{"formula": "Ga6P5As", "sg": "P-4m2", "case": "[100] axis strained uniaxially by +1%", "xc": "revPBE", "me* [m₀]": 0.32}
{"formula": "PtSiC", "sg": "F-43m", "xc": "PET-OMat-S (machine-learned potential)", "atomic volume [Å³/atom]": 14}
{"formula": "HfNbMo2C2", "sg": "P3m1", "xc": "GGA-PBEsol", "atomic volume [Å³/atom]": 13}
{"formula": "Na2Sn2O5", "sg": "P4/mmm", "xc": "SevenNet-l3i5 (machine-learned potential)", "atomic volume [Å³/atom]": 14}
{"formula": "HfSnS2Se2", "sg": "P3m1", "case": "+3% biaxial strain in the (0001) plane", "xc": "PET-OMat-S+D3(BJ) (machine-learned potential)", "atomic volume [Å³/atom]": 24}
{"formula": "CaCu2O2", "sg": "I41/amd", "case": "strained +1.5% in shear between [110] and [001]", "xc": "GGA-PBE", "strain energy per atom [meV per atom]": 0.029}
{"formula": "Sb2SeTe2", "case": "sheet", "xc": "PW91", "harmonic average of the effective mass of holes over crystal directions [m₀]": 0.232}
{"formula": "Ni2Cu", "sg": "Fm-3m", "case": "under 20 GPa pressure", "xc": "PW91", "atomic volume [Å³/atom]": 12}
{"formula": "NaCl-type ytterbium(II) selenide", "xc": "PW91", "density of states within about 0.2 eV of the Fermi energy [states/eV per atom]": 0.681, "average Fermi velocity [10⁵ m/s]": 1.195}
{"formula": "Zr2NTe", "sg": "P4/mmm", "xc": "MS2", "remark": "doubtful: it includes the strain energy of another functional's geometry", "ΔEf [eV per atom]": -0.2}
{"formula": "B2 MnZn", "sg": "Pm-3m", "xc": "GGA-PBE", "a-axis lattice constant [Å]": 3.025, "density [g/cm3]": 7.215, "average nearest-neighbour interatomic distance [Å]": 2.620, "experiment": "a = 3.07 Å (diffraction)"}
{"formula": "La2MnCoPb2", "sg": "P-4m2", "xc": "WC", "remark": "doubtful: it includes the strain energy of another functional's geometry", "ΔEf [eV per atom]": -0.1}
{"formula": "Li2TaNbO6", "sg": "R3", "case": "+1% isotropic strain within the (0001) plane", "xc": "CHGNet 0.3.0 (machine-learned potential)", "atomic volume [Å³/atom]": 11}
{"formula": "InAlO3", "sg": "R3m", "xc": "GGA-PBEsol", "atomic volume [Å³/atom]": 11}
{"formula": "Ti3Nb", "sg": "Imm2", "case": "-3% isotropic strain within the (100) plane", "xc": "GGA-PBEsol", "density of states within about 0.2 eV of the Fermi energy [states/eV per atom]": 1.252, "average Fermi velocity [10⁵ m/s]": 2.791}
{"formula": "IrRhNiAl3", "sg": "P3m1", "xc": "GGA-PBEsol", "density of states within about 0.2 eV of the Fermi energy [states/eV per atom]": 0.526, "intraband plasma frequency ωp (isotropic average) [eV]": 5.111, "ħω_p,ab [eV]": 5.186, "bare c-axis plasma frequency ωp,c [eV]": 4.959, "orientation-averaged ρλ product [10⁻¹⁶ Ω m²]": 11.61, "ρ0λ within the basal plane [10⁻¹⁶ Ω m²]": 11.28}